Simulation summary

Calculations on K4AuCl3 (Pm-3m) with HSE06 yield a volume of 34.0 Å³/atom. With r2SCAN, we obtain for Cr3Ge (Pm-3m, no. 221) a density of states within about 0.2 eV of the Fermi level of 1.105 states/eV per atom and a mean Fermi velocity of 2.765 10⁵ m/s. With DD-PBE0, we obtain for BeS (P-3m1, no. 164) (under biaxial strain of -3% in the (0001) plane, other dimensions fixed) a calculated smallest direct gap of 6.554 eV. Calculations on Ti4NbCo (P4/mmm, no. 123) with MACE-MPA-0 (machine-learned potential) (remark: doubtful: it relaxed to a cell whose proportions differ from the given one's by over 8%) yield a volume of 15.9 Å³/atom. Calculations on KRbLiVTe4 (I-4, no. 82) with HSE06 yield a mean electron effective mass of 1.43 m_e. With TPSS, we obtain for Sb2S3 (Fdd2, no. 43) a volume of 30.3 Å³/atom. As measured, Sb2S3 (Pnma) has a volume of 24.25 Å³/atom (173 K, diffraction). With LDA, we obtain for LuZn2In (Fm-3m, no. 225) (remark: without LO-TO splitting) a highest zone-center phonon frequency of 159 cm-1. With MACE-MPA-0 (machine-learned potential), we obtain for LaCo2GeP (I4mm, no. 107) an elastic constant C44 of 84.61 GPa, a Poisson's ratio (Hill average) of 0.262, a longitudinal speed of sound in a polycrystal of 5.133 km/s, a transverse speed of sound in a polycrystal of 2.915 km/s and an elastic Debye temperature of 382.1 K. Calculations on Pt4Pd3Al (I4/mmm, no. 139) with AM05 yield a volume of 14.5 Å³/atom. Calculations on Li5PS (P4/mmm, no. 123) (uniaxial [001] strain of +1.6%, laterally clamped) with HSE06 yield a calculated band gap of 2.03 eV. Calculations on VPd5 (Cmmm, no. 65) with r2SCAN yield a formation energy of -0.23 eV/atom. Calculations on Ag2PdS2 (Cmc21, no. 36) with HSEsol yield a volume of 18.3 Å³/atom.